When GaAlAsSb (P3m1) (under biaxial strain of +2% in the (0001) plane, other dimensions fixed) is calculated with HSE06@PBE, the computed smallest direct gap is 0.685 eV. When the lead hafnium tin sulfide Pb₃HfSn₂S₉ (Cmmm) is calculated with revTPSS (remark: doubtful: it includes the strain energy of another functional's geometry), the enthalpy of formation is -0.47 eV atom⁻¹. We ran PBE on antiperovskite ZnCo₃C and found that its volume is 10.4 Å³ per atom. We ran LDA on Mo₄As₃P (C2) (-0.5% equibiaxial strain in (100)) and found that its volume is 15.1 Å³ per atom. We ran MACE-MPA-0 (machine-learned potential) on ScIn2GaO6 (R3) (+1.5% biaxial strain in the (0001) plane) and found that its volume is 12.2 Å³ per atom. When the ruthenium nickel silicide Ru₂NiSi₆ (Immm) (at the lattice parameters of Co₂NiSi₆) is calculated with PBE, the mean NN distance is 2.275 Å and the average distance from the Ru site to its 8 nearest neighbors is 2.369 Å. When intermetallic FeCo₃ (P4/mmm) (under biaxial strain of +2% in the (100) plane, other dimensions fixed) is calculated with MEAM (force field), the strain energy per atom is 13.90 meV/atom and the half-trace of the in-plane stress tensor (compression negative) is 8.899 GPa. We ran PBE on GeSnSeTe (P4/mmm) and found that its density is 5.989 g/cm³, its mean NN distance is 3.006 Å, its cell length a is 4.251 Å, its c-axis lattice parameter is 6.105 Å and its average distance from the Ge site to its 6 nearest neighbors is 3.021 Å. As measured, unstrained Al4C3 (R-3m) has a volume of 11.42 Å³/atom (diffraction). We ran PBE on rhombohedral Al₄C₃ (under uniaxial strain of -2% in the [0001] direction) and found that its volume is 11.5 Å³ per atom. When the tin germanide Sn₃Ge₅ (P3m1) is calculated with MS2, the enthalpy of formation is 0.05 eV atom⁻¹. We ran PET-OMAD-S (machine-learned potential) on Sn₂Si₃Ge₅ (R3m) (under uniaxial strain of +1.5% in the [0001] direction) and found that its volume is 24.2 Å³ per atom. When intermetallic TaNbAl₆ (C2/m) is calculated with MACE-MPA-0 (machine-learned potential), the enthalpy of formation is -0.39 eV atom⁻¹.